Simulation summary

Within TPSS, Nb6PbGe (P-6m2) is found to have an electronic density of states near the Fermi level (within about 0.2 eV) of 1.077 states/eV per atom.

Within LDA, a sheet of HfSnSe2Te2 (+1.5% biaxial strain in its plane) is found to have an electronic density of states near the Fermi level (within about 0.2 eV) of 0.287 states/eV per atom.

Within r2SCAN+SOC, HfZr2Nb2N5 (R3m) (under uniaxial strain of +1% in the [0001] direction) is found to have an electronic density of states near the Fermi level (within about 0.2 eV) of 0.337 states/eV per atom.

Within r2SCAN+rVV10, LaNiSi (I41md) (ε_biax = -3% in the (001) plane) is found to have an electronic density of states near the Fermi level (within about 0.2 eV) of 0.687 states/eV per atom.

Within PBE, B2 RuGa is found to have an electronic density of states near the Fermi level (within about 0.2 eV) of 0.945 states/eV per atom, an average Fermi velocity of 4.592 10⁵ m/s, a modulus of rigidity (Hill average) of 91.18 GPa, an E_VRH of 237.8 GPa, a second-order elastic constant C11 of 294.3 GPa and a second-order elastic constant C12 of 156.7 GPa.

Within r2SCAN, a freestanding sheet of niobium diselenide (strained -0.75% along both in-plane axes) is found to have an electronic density of states near the Fermi level (within about 0.2 eV) of 0.876 states/eV per atom, a strain energy E_s of 2.055 meV/atom and an average in-plane stress (tensile positive) of -1.025 N/m.

PdCoNi6 (R-3m) (pressure: 20 GPa) was studied in r2SCAN, where its electronic density of states near the Fermi level (within about 0.2 eV) equals 0.907 states/eV per atom, its spin polarization near the Fermi level equals -68.47 % and its maximum site-projected spin moment equals 2.045 Bohr magnetons.

ZrPdSi2 (Pmn21) was studied in PBE, where its electronic density of states near the Fermi level (within about 0.2 eV) equals 0.285 states/eV per atom.

Within r2SCAN, WMoIrPt (Pmm2) (under uniaxial strain of +1% in the [001] direction) is found to have an electronic density of states near the Fermi level (within about 0.2 eV) of 0.477 states/eV per atom, an average Fermi velocity of 5.705 10⁵ m/s, a strain energy E_s of 2.342 meV/atom and a uniaxial stress (tension positive) of 4.699 GPa.

AgIn (C2/m) was studied in PBE+D3(BJ), where its electronic density of states near the Fermi level (within about 0.2 eV) equals 0.320 states/eV per atom and its average Fermi velocity equals 12.04 10⁵ m/s.

Within rSCAN, B2 nickel monoaluminide (Pm-3m) (ε_biax = -1.5% in the (111) plane) is found to have an electronic density of states near the Fermi level (within about 0.2 eV) of 0.387 states/eV per atom, an average Fermi velocity of 7.399 10⁵ m/s, a strain energy E_s of 7.419 meV/atom and an average of the two in-plane principal stresses (tension taken as positive) of -6.389 GPa.

In3Ga (Cmmm) was studied in PBEsol, where its electronic density of states near the Fermi level (within about 0.2 eV) equals 0.390 states/eV per atom.

Within r2SCAN+rVV10, SnSi4C3Ge2 (R3m) is found to have an electronic density of states near the Fermi level (within about 0.2 eV) of 0.146 states/eV per atom.

Au3Ag2Sn (C2/m) (ε_biax = -2.4% in the (001) plane) was studied in LDA, where its electronic density of states near the Fermi level (within about 0.2 eV) equals 0.201 states/eV per atom and its average of the two in-plane principal stresses (tension taken as positive) equals -6.858 GPa.

Within PBE, CdGeAs4P2 (P-6m2) is found to have an electronic density of states near the Fermi level (within about 0.2 eV) of 0.370 states/eV per atom.

Within PBE, Li6CSe (P-6m2) is found to have an electronic density of states near the Fermi level (within about 0.2 eV) of 0.105 states/eV per atom.

1T-platinum diselenide (ε_biax = +1.2% in the (0001) plane) was studied in LDA, where its electronic density of states near the Fermi level (within about 0.2 eV) equals 0.256 states/eV per atom.

Within LDA, In2CN (R-3m) is found to have an electronic density of states near the Fermi level (within about 0.2 eV) of 0.407 states/eV per atom, an average Fermi velocity of 5.268 10⁵ m/s, a modulus of rigidity (Hill average) of 80.87 GPa, an E_VRH of 207.0 GPa, a second-order elastic constant C11 of 268.7 GPa and a second-order elastic constant C12 of 108.2 GPa.

ordered Hf0.75Ti0.25N (Pmm2) was studied in r2SCAN (remark: doubtful), where its electronic density of states near the Fermi level (within about 0.2 eV) equals 0.277 states/eV per atom.

In2NiSn (Fm-3m) was studied in LDA, where its electronic density of states near the Fermi level (within about 0.2 eV) equals 0.544 states/eV per atom and its average Fermi velocity equals 6.037 10⁵ m/s.

Within optB86b-vdW, α-Sn (Fd-3m) is found to have an electronic density of states near the Fermi level (within about 0.2 eV) of 0.079 states/eV per atom, a modulus of rigidity (Hill average) of 20.46 GPa, an E_VRH of 52.28 GPa, a second-order elastic constant C11 of 58.01 GPa, a second-order elastic constant C12 of 29.79 GPa and a second-order elastic constant C44 of 26.24 GPa. In experiments on it, the C11 is 69 GPa (semiconducting form), the C12 is 29.3 GPa (inelastic neutron scattering) and the C44 is 36.2 GPa (gray tin). In experiments on Sn (I41/amd), the Young's modulus is 53.94 GPa (polycrystal, 298 K). In experiments on Sn (β (tetragonal), I41/amd), the shear modulus is 20.6 GPa.

Si5C3Ge2 (Imm2) was studied in PBE+D3(BJ), where its electronic density of states near the Fermi level (within about 0.2 eV) equals 0.124 states/eV per atom.

hexagonal vanadium diboride was studied in BLYP, where its electronic density of states near the Fermi level (within about 0.2 eV) equals 0.456 states/eV per atom and its average Fermi velocity equals 4.436 10⁵ m/s.

Ag3In4Sn (Pm) (under uniaxial strain of -1% in the [001] direction) was studied in LDA, where its electronic density of states near the Fermi level (within about 0.2 eV) equals 0.364 states/eV per atom and its uniaxial stress (tension positive) equals -0.383 GPa.